formula	space group	case	functional	remark	result	measured
tetragonal GaInB2As4	P4/mmm	-	DFT (r2SCAN)	-	mean atomic volume 17.4 Å³/atom	-
tetragonal WO3	P4/nmm	uniaxial ε_[001] = +2.25%, ε_⊥ = 0	PW91	without LO-TO splitting	highest phonon wavenumber at q = 0 (without LO–TO splitting) 1013 cm^-1	-
delafossite CuYO2	R-3m	-	DFT-PBEsol	-	lattice parameter a 3.512 Å; c-axis length 16.93 Å; calculated density 5.081 g/cm^3; average nearest-neighbor distance ⟨d_NN⟩ 1.922 Å; shortest bond length from Y to its first coordination sphere 2.268 Å; maximum first-shell bond length around yttrium 2.268 Å	a = 3.533, c = 17.136 Å (delafossite)
orthorhombic CsPbBr3	-	(001)-plane biaxial strain: -1.2%	DFT-PBE	-	strain energy per atom 0.868 meV per atom; average in-plane normal stress (+ tensile, − compressive) -0.305 GPa	-
orthorhombic TaSiCSn	Pmm2	-	DFT-PBEsol	-	lattice parameter a 2.968 Å; lattice parameter b 3.046 Å; c-axis length 7.309 Å; calculated density 8.539 g/cm^3; average nearest-neighbor distance ⟨d_NN⟩ 2.132 Å; shortest bond length from Sn to its first coordination sphere 2.162 Å	-
In5Ga3Te8	C2	+1.6% biaxial strain in the (100) plane, other dimensions held	PET-OMAD-S (machine-learned potential)	-	strain energy per atom 2.838 meV per atom; average in-plane normal stress (+ tensile, − compressive) 0.913 GPa	-
trigonal ZrSSe	P3m1	uniaxial ε_[11-20] = +2.4%, ε_⊥ = 0	DFT-PBE	-	calculated energy band gap 0.48 eV	unstrained ZrSSe (alloy, P-3m1): band gap = 1.32 eV (optical absorption)
SiO2	P6422	-1.6% biaxial strain in the (0001) plane	DFT-PBEsol	-	lattice parameter a 5.005 Å; c-axis length 5.672 Å; calculated density 2.433 g/cm^3; average nearest-neighbor distance ⟨d_NN⟩ 1.613 Å; shortest bond length from Si to its first coordination sphere 1.613 Å; maximum first-shell bond length around silicon 1.613 Å	unstrained SiO2 (α-quartz (high-temperature form), P6222): density = 2.52 g/cm³; unstrained SiO2 (β-quartz, P6222): a = 5.01, c = 5.47 Å
monoclinic SnGeSi2O8	C2	-	GLLB-SC	-	calculated energy band gap 6.59 eV	-
monoclinic WGeSi	C2/m	-	DFT (r2SCAN)	doubtful	electronic DOS in a window of about ±0.2 eV centered on the Fermi energy 0.111 states/eV per atom	-
spinel MnGa2O4	-	uniaxial strain ε = -3% along [110]	MACE-MPA-0+D3(BJ) (machine-learned potential)	-	mean atomic volume 11.0 Å³/atom	-
MoSSe	P-6m2	+0.8% biaxial strain in the (0001) plane	PBE+D3(BJ)	-	lattice parameter a 3.236 Å; c-axis length 12.36 Å; calculated density 6.131 g/cm^3; average nearest-neighbor distance ⟨d_NN⟩ 2.470 Å; shortest bond length from Se to its first coordination sphere 2.520 Å; maximum first-shell bond length around selenium 2.520 Å	-
hexagonal Ga2CGe	P63/mmc	-	PET-OMat-S (machine-learned potential)	-	lowest zone-center optical phonon frequency (negative if imaginary) 10.08 cm^-1	-
cubic FeCoPt2	Fm-3m	-	DFT-PBEsol	not the ground state	heat of formation 0.04 eV per atom	-
tetragonal BaFe2S4	I4/m	uniaxial strain ε = -1% along [001]	DFT (LDA)	-	lattice parameter a 7.286 Å; c-axis length 4.904 Å; calculated density 4.813 g/cm^3; average nearest-neighbor distance ⟨d_NN⟩ 2.244 Å; shortest bond length from Fe to its first coordination sphere 2.087 Å; maximum first-shell bond length around iron 2.087 Å	-
tetragonal MoGeSi	I4mm	(001) biaxial strain, ε_∥ = +3%, ε_⊥ = 0	DFT-PBEsol	-	strain energy per atom 34.85 meV per atom; average in-plane normal stress (+ tensile, − compressive) 12.13 GPa	-
cubic RbGeBr3	Pm-3m	lattice fixed to that of RbSnBr3	DFT-PBE	-	ν (Hill average) 0.206; polycrystalline longitudinal elastic wave velocity v_l 2.463 km s⁻¹; polycrystalline transverse sound velocity 1.500 km s⁻¹; Debye temperature (elastic) 143.4 K	-
GeSi7	I-42m	-1.5% biaxial strain in the (001) plane	DFT-PBE	-	lattice parameter a 5.426 Å; c-axis length 11.14 Å; calculated density 2.727 g/cm^3; average nearest-neighbor distance ⟨d_NN⟩ 2.362 Å; shortest bond length from Ge to its first coordination sphere 2.408 Å; maximum first-shell bond length around germanium 2.408 Å	-
FeCoPdCu	Pmmm	+3% biaxial strain in the (001) plane	DFT-PBEsol	-	mean atomic volume 12.4 Å³/atom	-
PtSe2	-	2D slab	DFT-PBE	without LO-TO splitting	highest phonon wavenumber at q = 0 (without LO–TO splitting) 223 cm^-1	-
BaIr2P2	I4/mmm	-	DFT-PBEsol	-	mean atomic volume 19.4 Å³/atom	volume = 19.58 Å³/atom (diffraction)
orthorhombic Mo3CB2	Amm2	-	r2SCAN+SOC	-	electronic DOS in a window of about ±0.4 eV centered on the Fermi energy 0.443 states/eV per atom	-
monoclinic TiSiO4	P2	under +1.5% shear between [100] and [001]	B3LYP	-	calculated min. direct gap 6.027 eV	-
trigonal Al4Se3S	P3m1	-	PBE+D3(BJ)	doubtful	mean atomic volume 23.7 Å³/atom	-
tetragonal La2TiFeO6	P4/mmm	-	DFT (LDA)	-	calculated density 7.154 g/cm^3; average nearest-neighbor distance ⟨d_NN⟩ 2.036 Å; lattice parameter a 3.835 Å; c-axis length 7.537 Å; mean Fe-site bond distance (CN = 6) 1.900 Å	-
rhombohedral LaYAlGaO6	R3	(0001)-plane biaxial strain: -3%	DFT-PBE	-	(0001) out-of-plane strain 2.007 %	-
hexagonal V4CP2	P-62m	-	DFT-PBEsol	-	electronic DOS in a window of about ±0.4 eV centered on the Fermi energy 0.622 states/eV per atom	-
trigonal HgSiNBi	P3m1	-	DFT-PBE	-	B_0 51 GPa	-
hexagonal Na2CO3	-	-	DFT-PBE	doubtful	hole effective mass (harmonic mean over directions) 2.126 m₀	-
monoclinic Be2Zn2STe3	Cm	-	DFT-PBEsol	-	electron effective mass 0.23 m₀	-
orthorhombic VReIrPt	Pmm2	(001)-plane biaxial strain: -3%	PET-MAD-S 1.6 (machine-learned potential)	-	mean atomic volume 13.6 Å³/atom	-
TaMoS4	P-3m1	-	r2SCAN+rVV10	-	electronic DOS in a window of about ±0.4 eV centered on the Fermi energy 0.304 states/eV per atom	-